DFT results

Fe2 Li1 O8 V3 (R3m, No. 160); PBE+U; net magnetic moment μ 0.4 μB/atom
Pt1 Rb2 S2 (Immm, No. 71), -2.4% uniaxial strain parallel to [100]; GGA-PBE; conduction-band effective mass 0.69 m_e
F5 Mo2 (C2/c, No. 15); GGA-PBE (remark: not the ground state); largest atomic spin magnetic moment 3.603 μB
germanium monosulfide, isolated sheet, +1.6% in-plane uniaxial strain perpendicular to the shortest lattice vector; DFT-LDA; valence band maximum below the vacuum level 5.1 eV
Mg1 Se2 Zn1 (P6$_3$mc, No. 186), ε$_{biax}$ = +3.6% in the (0001) plane; GGA-PBE; (0001) out-of-plane strain -2.616 %
sodium nitrite (Imm2, No. 44), +2% uniaxial strain parallel to [010]; PBE+D3; cell volume per atom 14 Å^3/atom; vs measured: unstrained NaNO2 (Imm2): volume 13.00 Å³/atom (30 K, diffraction)
RbGa3 (I-4m2), -2.4% biaxial strain in the (100) plane; SevenNet-0+D3(BJ) (machine-learned potential); strain energy E$_s$ 4.301 meV per atom; mean in-plane stress σ$_∥$ (positive = tensile) -1.182 GPa
Bi2 I3 P3 Sb2 (Cm, No. 8); PBE+D3(BJ); cell volume per atom 30 Å^3/atom